crystal, space group, system, theory, result, expt.
beta-GaS, P63/mmc, +2.25% [11-20]/[1-100] shear strain, HSE06+D3, "theoretical direct gap Eg,dir 2.802 eV; reciprocal of the direction-averaged inverse hole effective mass 0.542 mₑ; elastic strain energy 1.535 meV/atom; shear stress σs 1.002 GPa", unstrained GaS (P63/mmc): smallest direct gap 2.92 eV (modulated reflectance at room temperature)
hexagonal-diamond Ge, P63/mmc, +4.5% biaxial strain in the (11-20) plane, DFT-r2SCAN, volume 24.6 A^3/atom, unstrained Ge (Fd-3m): volume 22.63 Å³/atom (diffraction)